Computed values

Calculations on CdZn4O5 (I-4) with r²SCAN yield a net spin moment of 0.00 μ_B/atom.
With r²SCAN+rVV10, we obtain for Bi2MnHfS6 (P21/c, #14) a volumetric mass density of 6.11 g/cm^3, an energy above the convex hull of competing phases of 28 meV atom⁻¹ and a cohesive energy of the solid of 4.33 eV per atom.
Calculations on CoRhBi (I-4m2, #119) with vdW-DF-cx yield a volume per atom of 18.1 A^3/atom.
Calculations on Mn5NiSi6 (P21/m, #11) with r²SCAN+DMFT at 600 K with a fixed double counting, paramagnetic yield an Eg (DMFT, paramagnetic) of 0.0 eV, a largest single-axis instantaneous local moment from dynamical mean-field theory of 2.17 μB and a largest dynamically screened local magnetic moment along a single axis in the paramagnetic phase (DMFT) of 1.09 μB.
With HSE06+D3, we obtain for HfWO5 (P-1, #2) a calculated bandgap of 5.03 eV.
With r²SCAN, we obtain for the (100) surface of Co2Rh (Pnma, #62) a surface energy γ of 2.15 J/m^2.
Calculations on CaMn2GeN4 (P1, #1) with r²SCAN yield a ΔHf of -0.60 eV per atom.
Calculations on Nb9PdAs7 (P-6, #174) with r²SCAN yield a volume per atom of 16.9 A^3/atom. In the lab, it shows a volume of 16.84 Å³/atom (295 K, diffraction).
Calculations on Ta5NbC4 (C2/m, #12) with r²SCAN yield a ΔHf of -0.62 eV per atom.
With r²SCAN+rVV10, we obtain for AgAsSe3 (Pc, #7) (spin-restricted) a volumetric mass density of 5.03 g/cm^3 and a cohesive energy of the solid of 2.88 eV per atom.
Calculations on Na3Mg3Hf7TaN14 (R3, #146) with r²SCAN yield a volume per atom of 11.6 A^3/atom.
With r²SCAN, we obtain for KBa4B3N6 (Im-3m) a net spin moment of 0.00 μ_B/atom.
Calculations on YRu2O5 (Pnma, #62) (spin-restricted) with r²SCAN+rVV10 yield a volume per atom of 10.8 A^3/atom.
Calculations on BiNb2O7 (P-1, #2) with r²SCAN+rVV10 yield a calculated min. direct gap of 2.53 eV.
With r²SCAN+rVV10, we obtain for Y4Zr4O5N4I6 (P-4m2, #115) a ΔHf of -2.52 eV per atom.
Calculations on CoAl2 (C2/m) with r²SCAN yield a volumetric mass density of 4.75 g/cm^3, an energy above the convex hull of competing phases of 139 meV atom⁻¹, a cohesive energy of the solid of 4.27 eV per atom and a DOS at EF of 0.28 per eV per atom.
Calculations on Ti2VO5 (C2/c, #15) with r²SCAN+U yield a shear modulus G of 86 GPa and a Young's modulus of elasticity of 223 GPa.
Calculations on ZrOSe (P4/nmm) with HSE06 yield a calculated min. direct gap of 1.99 eV and a calculated electronic band gap Eg with SOC included of 1.84 eV.
Calculations on Na2Si (P3121, #152) with r²SCAN yield a volumetric mass density of 1.32 g/cm^3, an energy above the convex hull of competing phases of 195 meV atom⁻¹, a cohesive energy of the solid of 2.13 eV per atom and a DOS at EF of 0.33 per eV per atom.
With r²SCAN+rVV10, we obtain for SrCaScO3Cl (P4/nmm, #129) a shear modulus G of 52 GPa and a Young's modulus of elasticity of 131 GPa.
Calculations on Cd5Mn2Fe8Ga6S28 (P1, #1) with r²SCAN (remark: the magnetic order is undecided) yield a net spin moment of 0.20 μ_B/atom.
Calculations on ZnZrO3 (C2/m) with r²SCAN yield a calculated min. direct gap of 4.31 eV.
With r²SCAN, we obtain for Tl2RaGeTe4 (P-421c, #114) a shear modulus G of 9 GPa and a Young's modulus of elasticity of 25 GPa.
Calculations on NiCu6Sn (Pmmn, #59) with r²SCAN yield a volumetric mass density of 9.31 g/cm^3, an energy above the convex hull of competing phases of 52 meV atom⁻¹, a cohesive energy of the solid of 3.91 eV per atom and a DOS at EF of 0.31 per eV per atom.